{"compound": "Zr6Zn5In", "space_group": "Immm", "system": "(001) surface, 19.6 Å film", "method": "DFT-HSE06", "work function φ [eV]": 3.99}
{"compound": "YNiIn", "space_group": "P31m", "system": "Hf substituting for Y, 1 in 9", "method": "DFT (LDA)", "remark": "doubtful: it includes the strain energy of another functional's geometry", "substitution energy [eV]": 0.42}
{"compound": "Ca2Zn3", "space_group": "P4/mbm", "system": "Cd substituting for Ca, 1 in 12", "method": "DFT-r2SCAN", "D(E) averaged from about 0.4 eV below to about 0.4 eV above E_F [states/eV per atom]": 0.493}
{"compound": "TlCdSb", "space_group": "Pnma", "method": "DFT-PBEsol", "D(E) averaged from about 0.4 eV below to about 0.4 eV above E_F [states/eV per atom]": 0.162}
{"compound": "InAgAuPd", "space_group": "I4̄m2", "system": "(100) surface plane, 6.2 Å film", "method": "optPBE-vdW", "remark": "doubtful: it includes the strain energy of another functional's geometry", "surface energy γ [J/m2]": 0.94}
{"compound": "TaLi₂O₃", "space_group": "C2/m", "system": "(010) surface plane, 13.2 Å film", "method": "LAK", "computed VBM–CBM gap [eV]": 0.97}
{"compound": "In3Se4", "space_group": "R-3m", "system": "S substituting for Se (3-fold site), 1 in 16", "method": "HSE06+D3(BJ)", "substitution energy [eV]": -0.22}
{"compound": "Mg₃N₂", "space_group": "P6₃/mmc", "expt.": "Mg3N2 (Ia-3): band gap 2.8 eV", "method": "DFT-HSE06", "computed VBM–CBM gap [eV]": 2.53}
{"compound": "VZrHf₂Se₈", "space_group": "P2/m", "system": "Ti incorporated on the Hf sublattice (Ti_Hf) (site 1 of 2), 1 in 4", "method": "BEEF-vdW", "D(E) averaged from about 0.4 eV below to about 0.4 eV above E_F [states/eV per atom]": 0.288, "spin polarization ratio near the Fermi energy [%]": 55.92, "net spin magnetic moment per cell [Bohr magnetons]": 2.166, "highest spin moment of any atom [Bohr magnetons]": 1.324}
{"compound": "Ba2SrMnS6", "space_group": "Fm-3m", "method": "DFT-PBEsol", "volumetric mass density [g/cm^3]": 4.062, "average nearest-neighbor distance [angstrom]": 2.561, "lattice constant a [angstrom]": 9.989, "average distance between each S atom and its closest neighbour [angstrom]": 2.257}
{"compound": "Nb₃Ti₃Zr", "system": "thin film exposing the (001) face, about 15 Å thick (on the ordered crystal's own axes), with Ta for the outermost Zr", "method": "optB88-vdW", "D(E) averaged from about 0.2 eV below to about 0.2 eV above E_F [states/eV per atom]": 1.396}
{"compound": "AlCrTi₄C₂", "space_group": "P6̄m2", "method": "DFT-HSE06", "remark": "doubtful: it includes the strain energy of another functional's geometry", "E_f [eV/atom]": -0.58}
{"compound": "Ir₆Ti₂B", "space_group": "Fm3̄m", "system": "neutral vacancy on the B sublattice (VB), 36-atom cell", "method": "DFT-PBEsol", "D(E) averaged from about 0.4 eV below to about 0.4 eV above E_F [states/eV per atom]": 0.353}
{"compound": "HgCsFCl₂", "space_group": "P2₁/m", "method": "DFT (LDA)", "remark": "doubtful", "hole effective mass (harmonic mean over directions) [m_0]": 3.794}
{"compound": "delafossite CoPdO₂", "space_group": "R3̄m", "system": "(112̄0) surface plane, 8.4 Å film", "method": "DFT-PBEsol", "D(E) averaged from about 0.2 eV below to about 0.2 eV above E_F [states/eV per atom]": 0.536, "spin polarization ratio near the Fermi energy [%]": -27.81, "highest spin moment of any atom [Bohr magnetons]": 1.364}
{"compound": "Ga₃Y", "space_group": "Pm3̄m", "system": "(111) surface plane, 14.6 Å film", "method": "DFT-PBEsol", "D(E) averaged from about 0.2 eV below to about 0.2 eV above E_F [states/eV per atom]": 0.353}